{"formula": "SnPbAs2", "sg": "R3m", "xc": "BEEF-vdW", "volume per atom [Å³/atom]": 27.2}
{"formula": "Ga4AlAs2Sb3", "sg": "Imm2", "case": "-2% biaxial strain in the (100) plane", "xc": "HSE06", "volume per atom [Å³/atom]": 25.6}
{"formula": "TiNb4N5", "sg": "C2/m", "case": "at 12 GPa", "xc": "r²SCAN", "volume per atom [Å³/atom]": 10.2}
{"formula": "alpha-TiPt", "lab value": "TiPt (Pm-3m): volume = 16.26 Å³/atom (diffraction)", "xc": "MEAM (force field)", "volume per atom [Å³/atom]": 15.8}
{"formula": "6H-ZnS", "case": "biaxial ε∥ = +2%, (10-10) plane", "lab value": "unstrained ZnS (10-layer polytype, P63mc): volume = 19.76 Å³/atom (diffraction)", "xc": "vdW-DF", "volume per atom [Å³/atom]": 22.2}
{"formula": "ZnWO4", "sg": "I41/a", "lab value": "ZnWO4 (P2/c): volume = 11.03 Å³/atom (diffraction)", "xc": "PBEsol", "volume per atom [Å³/atom]": 10.9}
{"formula": "Gd2MoO6", "sg": "I-42m", "case": "P = 4 GPa", "xc": "PBEsol", "volume per atom [Å³/atom]": 14.1}
{"formula": "MgIrLi2", "sg": "F-43m", "xc": "r²SCAN", "volume per atom [Å³/atom]": 14.7}
{"formula": "SrFe2Se4", "sg": "I4/m", "case": "biaxial ε∥ = +1.6%, (001) plane", "xc": "PBEsol", "volume per atom [Å³/atom]": 21.7}
{"formula": "CdGa4Sb4Se", "sg": "R3m", "case": "biaxial ε∥ = +0.8%, (0001) plane", "xc": "N12", "volume per atom [Å³/atom]": 29.0}
{"formula": "MnIn2Al6", "sg": "P-62c", "xc": "r²SCAN", "volume per atom [Å³/atom]": 18.0}
{"formula": "CaPt2Au4", "sg": "I4/mmm", "xc": "PET-OMat-S (machine-learned potential)", "volume per atom [Å³/atom]": 19.0}
{"formula": "Zr2TiWN4", "sg": "C2/m", "case": "-1% biaxial strain in the (100) plane", "xc": "PBEsol", "volume per atom [Å³/atom]": 10.5}
{"formula": "PdPt2NiGe2", "sg": "P3m1", "case": "P = 4.5 GPa", "xc": "PET-OMat-S (machine-learned potential)", "volume per atom [Å³/atom]": 14.9}
{"formula": "ZrPt6Ag", "sg": "P4/mmm", "case": "biaxial ε∥ = +2.4%, (001) plane", "xc": "EAM (force field)", "volume per atom [Å³/atom]": 16.3}
{"formula": "AuSbAs", "sg": "P213", "xc": "HSE06", "volume per atom [Å³/atom]": 22.6}
{"formula": "Cs2FeSe2", "sg": "Ibam", "xc": "PET-OMat-S (machine-learned potential)", "volume per atom [Å³/atom]": 36.7}
{"formula": "Ti3FeTe6", "sg": "R-3", "xc": "HISS", "volume per atom [Å³/atom]": 23.8}
{"formula": "NaSrSb", "sg": "P63/mmc", "xc": "SCAN+rVV10", "volume per atom [Å³/atom]": 31.3}
{"formula": "C4F12O5Sb2", "sg": "C2/c", "lab value": "volume = 14.76 Å³/atom (diffraction)", "xc": "PET-MAD-S 1.6+D3(BJ) (machine-learned potential)", "volume per atom [Å³/atom]": 13.7}
{"formula": "Ba3Sr5Mg", "sg": "Imm2", "xc": "PBEsol", "volume per atom [Å³/atom]": 49.6}
{"formula": "InGa3N2As2", "sg": "Cm", "case": "at 3 GPa", "xc": "r²SCAN", "volume per atom [Å³/atom]": 17.2}
{"formula": "AlB2-type CrB2", "lab value": "volume = 7.82 Å³/atom (diffraction)", "xc": "PET-OMat-S (machine-learned potential)", "volume per atom [Å³/atom]": 7.6}
{"formula": "BaIn2", "sg": "Imma", "xc": "r²SCAN", "volume per atom [Å³/atom]": 32.6}